Computed values

MgGeZn2O4 [Pmm2, No. 25] by HSE06 => formation energy -1.61 eV/atom
SrMgSn3 [I-4m2] by PBEsol => formation energy -0.36 eV/atom
Sr2CuAgAl4Si2 [C2] by PET-OMat-S (machine-learned potential) => formation energy -0.31 eV/atom
FeP2 [Immm, No. 71] by RPA@PBEsol (remark: doubtful: it includes the strain energy of another functional's geometry) => formation energy -0.10 eV/atom; vs observed: FeP2 (Pnnm): formation enthalpy -42 kcal/mol (298 K)
VTaP2 [Pmc2_1, No. 26] by PET-MAD-S 1.6 (machine-learned potential) => formation energy -0.87 eV/atom
3R-MoTe2 by r²SCAN+rVV10 => formation energy -0.30 eV/atom; vs observed: MoTe2 (P21/m): formation enthalpy -84 kJ/mol (powder, 298.15 K, quoted from O'Hare and Hope)
ScNi4Cu [F-43m, No. 216] by r²SCAN+rVV10 => formation energy -0.27 eV/atom
Ta4Co7Rh [P-1, No. 2] by r²SCAN => formation energy -0.09 eV/atom
BeAg2GeSe4 [I-4, No. 82] by HSE06 => formation energy -0.45 eV/atom
SrCa4Bi2O2 [Pmm2] by PBEsol => formation energy -1.81 eV/atom
CuAlSO [P2/m, No. 10] by r²SCAN => formation energy -1.32 eV/atom
Li6AsP [P-6m2] by r²SCAN => formation energy -0.83 eV/atom
Sn7Sb [I-42m, No. 121] by PBEsol => formation energy -0.02 eV/atom
GeHfN2O [Cm] by LDA (remark: doubtful: it includes the strain energy of another functional's geometry) => formation energy -1.40 eV/atom
BaMg2PtAu [I4mm, No. 107] by MACE-MPA-0 (machine-learned potential) => formation energy -0.69 eV/atom
Sn2GeSi [Fmm2, No. 42] by PBEsol => formation energy 0.19 eV/atom
Na2AcYS4 [P2/m] by r²SCAN => formation energy -2.12 eV/atom
Ba2AlBiO6 [Fm-3m, No. 225] by r²SCAN+rVV10 => formation energy -2.54 eV/atom
CaNi2Ge2 [I4/mmm, No. 139] by HSE06 (remark: doubtful: it includes the strain energy of another functional's geometry) => formation energy -0.52 eV/atom
Mg3Sc2Rh [P4/mmm] by r²SCAN-L => formation energy -0.36 eV/atom
MnZrF6 [R-3] by r²SCAN+rVV10 (remark: doubtful: it includes the strain energy of another functional's geometry) => formation energy -3.62 eV/atom
L11 PtCu [R-3m, No. 166] by HSE06 => formation energy -0.25 eV/atom
YLu3Co4 [Cm, No. 8] by SevenNet-l3i5 (machine-learned potential) (remark: doubtful: it relaxed to a cell whose proportions differ from the given one's by over 8%) => formation energy -0.31 eV/atom
Ag5Se [P-62m] by r²SCAN => formation energy 0.01 eV/atom
Rb2KTlBr4 [P2/m, No. 10] by r²SCAN+SOC => formation energy -1.80 eV/atom
Ba6SrCa2Zn3 [Cmm2, No. 35] by PBEsol (remark: doubtful: it relaxed to a cell whose proportions differ from the given one's by over 8%) => formation energy -0.06 eV/atom
NaBeBi [P6_3/mmc, No. 194] by BEEF-vdW => formation energy 0.05 eV/atom
Be2Si2P3Sb [C2, No. 5] by LDA => formation energy -0.24 eV/atom
Hg2Zn3CdSe6 [P1, No. 1] by PBEsol => formation energy -0.49 eV/atom
Hf2RuPd [P4/mmm, No. 123] by HSE06 (remark: doubtful: it includes the strain energy of another functional's geometry) => formation energy -0.81 eV/atom
BaCaHg2Al2 [P-3m1, No. 164] by PBEsol => formation energy -0.45 eV/atom
InPbSb2 [R-3m, No. 166] by OFR2 => formation energy -0.02 eV/atom